At the PBEsol level, Ni₄AuCuSn₂ (Amm2) (+1% uniaxial strain along [100], other dimensions held) shows a mean density of states in a window of roughly ±0.2 eV centred on EF of 0.589 states/eV per atom, an E(ε) − E(0) of 1.007 meV/atom and a σ (uniaxial, tension positive) of 2.480 GPa. At the PBEsol level, HfNbWC3 (P3m1) shows a mean density of states in a window of roughly ±0.2 eV centred on EF of 0.347 states/eV per atom. At the PBEsol level, Pd2GeIn (C222) shows a mean density of states in a window of roughly ±0.2 eV centred on EF of 0.483 states/eV per atom and an average electron speed at the Fermi level of 5.814 10⁵ m/s. At the PBEsol level, Re2Cr (P-3m1) (+2.4% biaxial strain in the (10-10) plane, other dimensions held) shows a mean density of states in a window of roughly ±0.2 eV centred on EF of 1.136 states/eV per atom, an E(ε) − E(0) of 37.95 meV/atom and a mean biaxial stress (tension positive) of 17.23 GPa. At the LDA level, ordered Sn₀.₆Ge₀.₄ (P4/mbm) shows a mean density of states in a window of roughly ±0.2 eV centred on EF of 0.469 states/eV per atom. According to LDA, HgCuSTe (R3m) has a mean density of states in a window of roughly ±0.2 eV centred on EF of 0.610 states/eV per atom. At the vdW-DF-C09 level, PdNiCu₂Sn₄ (P-3m1) shows a mean density of states in a window of roughly ±0.2 eV centred on EF of 0.389 states/eV per atom. At the rev-vdW-DF2 level, Ge2SbGaTe5 (P3m1) shows a mean density of states in a window of roughly ±0.2 eV centred on EF of 0.305 states/eV per atom. According to LDA, MnTe (Fm-3m) (remark: not the ground state) has a mean density of states in a window of roughly ±0.2 eV centred on EF of 0.641 states/eV per atom, an average electron speed at the Fermi level of 5.552 10⁵ m/s, a spin polarisation near the Fermi level of -28.61 %, an isotropic shear modulus μ (Hill approximation) of 37.70 GPa, a modulus of elasticity (Hill average) of 92.51 GPa and a C11 of 137.5 GPa. When MnTe (F-43m) is measured, the Young's modulus is 34 GPa (film, nanoindentation on the). At the r2SCAN level, NiAs-type MoN (-0.5% uniaxial strain along [0001]) shows a mean density of states in a window of roughly ±0.2 eV centred on EF of 0.807 states/eV per atom and an average electron speed at the Fermi level of 3.633 10⁵ m/s. At the rSCAN level, a sheet of CuGaSeTe shows a mean density of states in a window of roughly ±0.2 eV centred on EF of 0.501 states/eV per atom. According to optB86b-vdW, BiMoN₃ (P4mm) has a mean density of states in a window of roughly ±0.2 eV centred on EF of 0.131 states/eV per atom. According to PBEsol, TiS₂ (P-3m1) (+1.5% biaxial strain in the (0001) plane, other dimensions held) (remark: doubtful) has a mean density of states in a window of roughly ±0.2 eV centred on EF of 0.172 states/eV per atom. At the r2SCAN level, HfZr₅Au₂Ag (Fmm2) (+1.5% biaxial strain in the (001) plane) shows a mean density of states in a window of roughly ±0.2 eV centred on EF of 0.481 states/eV per atom, an E(ε) − E(0) of 3.157 meV/atom and a mean biaxial stress (tension positive) of 1.673 GPa. According to PBEsol, MoAg (Cmmm) (+2.4% uniaxial strain along [100]) has a mean density of states in a window of roughly ±0.2 eV centred on EF of 0.662 states/eV per atom, an average electron speed at the Fermi level of 5.931 10⁵ m/s, an E(ε) − E(0) of 0.426 meV/atom and a σ (uniaxial, tension positive) of 0.230 GPa. At the r2SCAN level, CoZnOTe (R3m) shows a mean density of states in a window of roughly ±0.2 eV centred on EF of 0.425 states/eV per atom and an average electron speed at the Fermi level of 2.620 10⁵ m/s. At the r2SCAN level, Eu2Sc2CAs2 (P-6m2) (remark: doubtful) shows a mean density of states in a window of roughly ±0.2 eV centred on EF of 0.739 states/eV per atom and a spin polarisation near the Fermi level of 95.94 %. At the PBEsol level, BaPt5 (P6/mmm) shows a mean density of states in a window of roughly ±0.2 eV centred on EF of 0.644 states/eV per atom. According to PBEsol, CuGaSe2 (Pmn21) (+1% biaxial strain in the (100) plane) has a mean density of states in a window of roughly ±0.2 eV centred on EF of 0.050 states/eV per atom, an E(ε) − E(0) of 1.234 meV/atom and a mean biaxial stress (tension positive) of 0.947 GPa. At the LAK level, Ta₆NiZn (Pm-3) shows a mean density of states in a window of roughly ±0.2 eV centred on EF of 1.281 states/eV per atom. According to PBE, NbW₆ (Fmmm) (+1% uniaxial strain along [001]) has a mean density of states in a window of roughly ±0.2 eV centred on EF of 0.418 states/eV per atom, an E(ε) − E(0) of 1.720 meV/atom and a σ (uniaxial, tension positive) of 3.361 GPa. At the WC level, Sr₂RuTaO₆ (P4/mmm) (+1.6% biaxial strain in the (001) plane) shows a mean density of states in a window of roughly ±0.2 eV centred on EF of 0.294 states/eV per atom, a spin polarisation near the Fermi level of -32.66 % and a largest on-site spin moment of 0.766 μ_B. At the PBE level, LaZrFe₄Si₄ (C2/m) shows a mean density of states in a window of roughly ±0.2 eV centred on EF of 0.786 states/eV per atom. According to r2SCAN, MgScLuGe₂ (Cmmm) (on the lattice of MgCeLuGe2) has a mean density of states in a window of roughly ±0.2 eV centred on EF of 0.273 states/eV per atom.